Crystal & Symmetry & Case & Functional & Remark & Result & measured \\
\hline
beta-Zn2V2O7 & C2/m & - & DFT (PBEsol) & - & static k value 57 & Zn2V2O7 (C2/c): static permittivity = 9.67 (polycrystal, microwave dielectric measurement) \\
rutile MoO$_2$ & No. 136 & - & DFT (PBE) & - & net magnetization 0.7 μB per atom & - \\
HgBa$_2$CuO$_4$ & No. 123 & $\mathrm{v_{Ba}}^{0}$, cell size N$_{atoms}$ = 32 & DFT-LDA & - & density of states within about 0.4 eV of the Fermi energy 0.277 states/eV per atom & - \\
β-Si$_3$N$_4$ & - & (0001) face, 4.4-Å-thick slab & DFT (PBE) & - & E$_{surf}$ 2.8 J m⁻² & Si3N4 (phase not stated): mean surface energy = 1.8 J/m² (clean powder surface) \\
hexagonal graphite (C) & - & - & rVV10 & - & cell parameter a 2.471 Å; c 6.723 Å; D$_{calc}$ 2.244 g/cm3; avg. NN distance r$_{NN}$ 1.427 Å; avg. interlayer spacing 3.361 Å & a = 2.46, c = 6.67 Å (graphite), density = 2.25 g/cm³ (hexagonal (graphite)) \\
ordered In$_{0.4}$Al$_{0.6}$As & No. 5 & - & DFT (PBEsol) & doubtful & volume 25 Å³/atom & - \\
In & - & (001)-cut slab, thickness t ≈ 13 Å & DFT (PBE) & doubtful & density of states within about 0.2 eV of the Fermi energy 0.377 states/eV per atom & - \\
layered hexagonal AlN & P63/mmc & (11-20) surface, 16.5 Å film & DFT (PBEsol) & - & avg. NN distance r$_{NN}$ 1.896 Å; slab thickness between the outermost nuclei 14.94 Å; minimum distance between any two atoms 1.872 Å & - \\
YIrCoSi$_2$ & No. 119 & - & DFT (PBEsol) & - & density of states within about 0.2 eV of the Fermi energy 0.441 states/eV per atom & - \\
CSi$_7$ & No. 38 & - & r2SCAN meta-GGA & - & density of states within about 0.4 eV of the Fermi energy 0.082 states/eV per atom & - \\
Ta$_2$NbAl$_9$ & No. 12 & (100) face, 8.5-Å-thick slab & DFT-LDA & - & E$_{surf}$ 2.5 J m⁻² & - \\
YNbO$_4$ & No. 4 & (001) face, 10.6-Å-thick slab & DFT (PBEsol) & - & ionisation energy 3.6 eV & - \\